Simulation summary

compound & space group & system & experiment & functional & remark & result \\
\hline
TaNbC₂ & P4/mmm & - & - & LDA & - & heat of formation -0.7 eV/atom \\
TaMo & P4/nmm & - & - & PBEsol & - & bulk resistivity × MFP, basal plane 6.853 10⁻¹⁶ Ω m²; ρλ along the c-axis 7.969 10⁻¹⁶ Ω m² \\
Li₃Ag & Pm-3m & - & - & PBE & - & density of states N(E) averaged over approximately E_F ± 0.4 eV 0.396 states/eV per atom \\
HfTaN₂ & P-6m2 & lattice fixed to that of HfMoN₂ & - & PBEsol & - & density of states N(E) averaged over approximately E_F ± 0.2 eV 0.291 states/eV per atom; Fermi-surface average of v_F 5.223 10⁵ m/s; ħω_p (directional average) 4.569 eV; basal-plane Drude plasma energy ħω_p 3.814 eV; ω_p ∥ c 5.789 eV; directionally averaged resistivity–mean free path product 13.23 10⁻¹⁶ Ω m² \\
hexagonal Na₃P & P6₃/mmc & +2% (0001) biaxial strain & - & HSE06@PBE & - & calculated bandgap 1.1 eV \\
scheelite-type BaMoO₄ & I4₁/a & - & a = 5.56, c = 12.76 Å (scheelite), density = 4.975 g/cm³ (scheelite) & PBEsol & - & cell length a 5.576 Å; c-axis length 12.61 Å; density ρ 5.036 g/cm3; mean distance to the closest neighbouring atom 1.932 Å \\
InP & - & +1.5% strain applied along the [001] axis & unstrained InP (F-43m): band gap = 1.35 eV (300 K) & SCAN & - & calculated bandgap 0.9 eV \\
TiSiC₂ & P-4m2 & - & - & PET-MAD-S 1.6 (machine-learned potential) & - & bulk modulus K 189 GPa \\
In & I4/mmm & +1% (110) biaxial strain & - & PBEsol & doubtful & ΔE vs. the undeformed cell 0.933 meV per atom \\
6H-SiC & P63mc & - & SiC (3-layer polytype, F-43m): highest zone-centre phonon = 795 cm⁻¹ (Raman) & PBEsol & without LO-TO splitting & top zone-centre optical mode 931 1/cm \\
half-Heusler MgPdSb & F-43m & - & - & PET-OMAD-S (machine-learned potential) & - & bulk modulus K 84 GPa \\
antifluorite Li₂Se & - & +0.5% (001) biaxial strain & - & PBEsol & - & Hill-averaged Poisson ratio 0.191; polycrystalline P-wave velocity 4.892 km/s; polycrystalline shear wave velocity 3.023 km/s; Debye temperature from elastic wave velocities 381.2 K \\
CaF₂ & Fm-3m & - & band gap = 12.1 eV & HSE06@PBE & - & calculated bandgap 9.5 eV \\
L21 NbRu₂Al & - & at a pressure of 9 GPa & NbRu2Al (Fm-3m) at ambient pressure: volume = 14.43 Å³/atom (diffraction) & PET-OMAD-S (machine-learned potential) & - & V/N 14 Å³/atom \\
SrLiP & P63/mmc & - & - & HSE06@PBE & - & calculated minimum direct band gap 2.269 eV \\
Cd₂MgS₃ & P3m1 & - & - & GW (G0W0@PBE) & - & calculated bandgap 2.7 eV \\